DFT results

crystal & space group & method & average volume per atom [Å^3/atom] & measured \\
\hline
Ta3WNiSi & Cmm2 & DFT-PBEsol & 15.2 & - \\
La$_2$Y$_2$O$_7$ & P$\bar{3}$m1 & DFT-r2SCAN & 15.0 & - \\
Mn$_2$MgCa$_2$As$_2$O$_2$ & I4/mmm & DFT-r2SCAN & 16.2 & - \\
WTi$_3$C & Pm$\bar{3}$m & DFT-r2SCAN & 14.4 & - \\
Co$_3$FeSi$_8$ & Pm$\bar{3}$m & DFT-r2SCAN & 12.6 & - \\
gahnite (zinc aluminate) & - & DFT-r2SCAN & 9.4 & volume 9.44 Å³/atom (diffraction) \\
WTa$_5$C$_3$ & P3m1 & DFT-r2SCAN & 13.6 & - \\
CoTa$_8$Si$_3$ & P422 & DFT-PBEsol & 15.7 & - \\
zinc silicate (Zn$_2$SiO$_4$) & I$\bar{4}$2m & DFT-r2SCAN & 12.3 & Zn2SiO4 (R-3): volume 12.52 Å³/atom (diffraction) \\
W$_5$VB$_3$ & Cm & DFT-r2SCAN & 12.0 & - \\
RuC$_3$O$_3$Br$_2$ & C2/m & r2SCAN+rVV10 & 18.9 & - \\
barium tetrafluoroborate (Ba(BF$_4$)$_2$) & Pnn2 & DFT-r2SCAN & 17.4 & Ba(BF4)2 (C2/m): volume 12.61 Å³/atom (200 K, diffraction) \\
Cd$_2$Sr$_3$Sb$_2$F$_4$ & I4/mmm & r2SCAN+rVV10 & 21.3 & - \\
MgNb2MoB4 & P3m1 & DFT-r2SCAN & 11.7 & - \\
AlNiHf$_6$Sb & P$\bar{6}$2c & DFT-r2SCAN & 20.0 & - \\
BeZnGa$_4$SnGeP$_8$ & #111 & DFT-r2SCAN & 20.1 & - \\
NiZr$_3$Y$_3$Sb$_2$ & P$\bar{6}$2m & DFT-PBEsol & 23.4 & - \\
Ni$_2$Ta$_3$Hf & P6/mmm & DFT-r2SCAN & 17.6 & - \\
tristrontium aluminate (Sr$_3$Al$_2$O$_6$) & I4/mmm & DFT-r2SCAN & 12.9 & - \\
Ru$_7$Co & P$\bar{6}$m2 & DFT-r2SCAN & 13.2 & - \\
Zr$_2$GaInTe$_2$ & P$\bar{4}$m2 & DFT-r2SCAN & 23.1 & - \\
WTaC$_2$ & P$\bar{6}$m2 & DFT-r2SCAN & 10.9 & - \\
Zr$_3$LiO & Pm$\bar{3}$m & DFT-r2SCAN & 17.7 & - \\
HfTa3Ni3Al5 & Cm & DFT-r2SCAN & 14.6 & - \\